According to GGA-PBE, cubic Ag1 K1 O1 (F-43m) has a ρ of 4.700 g/cm3, a mean NN distance of 2.654 Å, a lattice parameter a of 6.130 Å and an average of the 4 shortest interatomic distances from the Ag site of 2.654 Å. As measured, Ag1 K1 O1 (tetragonal, I-4) has a density of 4.01 g/cm³ (directly measured density).
According to r²SCAN, trigonal C2 Na2 Pt1 (P-3m1) has an E_f of -0.2 eV per atom.
According to MACE-MPA-0 (machine-learned potential), KLaHfO4 (P4/nmm) (remark: without LO-TO splitting) has a highest phonon wavenumber at q = 0 (without LO–TO splitting) of 770 1/cm.
According to GGA-PBE, cementite (Fe3C) (Pnma) (uniaxial strain ∥ [001]: +1%) has a net magnetic moment μ of 1.4 μB per atom. As measured, unstrained Fe3C (cementite, Pnma) has a saturation moment per atom of 1.2 μB (291 K, average per Fe atom at 18 C).
According to MACE-MPA-0+D3(BJ) (machine-learned potential), trigonal ordered Hg0.5Zn0.5S (P3m1) has an E_f of -0.5 eV per atom.
According to rVV10, trigonal Br2 Pb1 (P-3m1) has an atomic volume of 35 Å³ per atom. Experiment gives Br2 Pb1 (Pnma) a volume of 30.34 Å³/atom (diffraction).
At the SCAN level, monoclinic ordered Sc0.5Al0.5NO4 (C2) (remark: doubtful) shows a conduction-band effective mass of 3.89 m_0.
According to r²SCAN, a two-dimensional crystal of Bi2 Ga4 Se6 Te3 (using the Bi2Sb4Se6Te3 cell parameters) has a CBM depth below vacuum of 5.6 eV.